PN9S (P21/c): calculated and measured properties

Volume
- calculated, r2SCAN+rVV10: 15.81 Å³/atom
- experiment: 16.36 Å³/atom (150 K, diffraction)